Computed values

formula, symmetry, system, functional, result, measured
wurtzite manganese mononitride, -, "+2% biaxial strain parallel to (0001), zero out-of-plane strain", DFT-PBEsol, density of electronic states g(E) within roughly 0.2 eV on either side of the Fermi level 0.840 states/eV per atom; average Fermi velocity 2.724 10⁵ m/s; degree of spin polarisation around EF -39.70 %; largest atomic spin magnetic moment 1.331 Bohr magnetons; strain energy Es 11.35 meV/atom; ⟨σ∥⟩ (tension positive) 9.204 GPa, "unstrained MnN (theta-MnN, tetragonally distorted NaCl type, I4/mmm): ordered moment = 3.3 μB (for Mn, 300 K, neutron powder diffraction)"
WHfO4, "Cmmm, No. 65", same cell size and shape as WRuO4, DFT-PBE, computed E_gap 0.00 eV, -
MnTiO2Br2, "Pmm2, No. 25", "+2% biaxial strain parallel to (001), zero out-of-plane strain", rev-vdW-DF2, avg. NN distance rNN 2.197 Å; shortest bond length from O to its first coordination sphere 1.953 Å; longest O bond length in the first coordination shell 2.124 Å, -
LaB12Pb, "P4/mmm, No. 123", ε_biax = +2% in the (001) plane, DFT-PBEsol, lattice parameter a 4.243 Å; c-axis lattice parameter 8.315 Å; ρ 5.277 g cm⁻³; avg. NN distance rNN 1.898 Å; shortest bond length from La to its first coordination sphere 3.080 Å; longest La bond length in the first coordination shell 3.113 Å, -
ordered Sr0.5Ca0.5Ni2O4, "Pmmn, No. 59", -, PBE+U, largest atomic spin magnetic moment 1.490 Bohr magnetons, -
NbSiC2, P3m1, +1.2% uniaxial strain along [0001], DFT-r2SCAN, average volume per atom 12.3 Å3/atom, -
AuNiPdSn, "P3m1, No. 156", -, DFT-PBEsol, ρ 11.28 g cm⁻³; avg. NN distance rNN 2.507 Å; lattice parameter a 3.990 Å; c-axis lattice parameter 5.132 Å; ⟨d⟩ from the Ni site to its 8 NNs 2.518 Å, -
ordered Zr0.5Ti0.5VO4, "Imm2, No. 44", -, MACE-MPA-0 (machine-learned potential), average volume per atom 11.2 Å3/atom, -
arsenic(III) sulfide, -, "isolated sheet, uniaxial strain of -1% in the sheet plane, transverse to the shortest primitive vector", DFT-PBEsol, electron affinity χ 3.48 eV, -
YGa2, "P6/mmm, No. 191", uniaxially strained by -3% along [0001], MACE-MPA-0 (machine-learned potential), strain energy Es 2.947 meV/atom; uniaxial normal stress (compression negative) -1.334 GPa, -
ordered Hf0.5Ti0.5NbSi2, "Pm, No. 6", ε_biax = +0.75% in the (100) plane, DFT-PBEsol, average volume per atom 15.5 Å3/atom, -
ordered Ga0.75Al0.25N, "Cm, No. 8", -, DFT-PBEsol, average volume per atom 11.1 Å3/atom, -
InGaNAs, "P3m1, No. 156", "under uniaxial strain of +3% in the [0001] direction, other dimensions fixed", DFT-PBEsol, avg. NN distance rNN 2.149 Å; shortest bond length from As to its first coordination sphere 2.404 Å; longest As bond length in the first coordination shell 2.711 Å, -
alpha-platinum dioxide, "P6_3mc, No. 186", uniaxially strained by -1% along [1-100], PBE+D3(BJ), average volume per atom 12.0 Å3/atom, -
Ta2TiNbV2C4, "Pm, No. 6", -, AM05, density of electronic states g(E) within roughly 0.2 eV on either side of the Fermi level 0.263 states/eV per atom, -
cubic barium zirconate, -, uniaxially strained by +2% along [111], PW91, computed minimum direct band gap 3.331 eV, "unstrained BaZrO3 (cubic perovskite, Pm-3m): smallest direct gap = 4.86 eV (UV-visible transmittance)"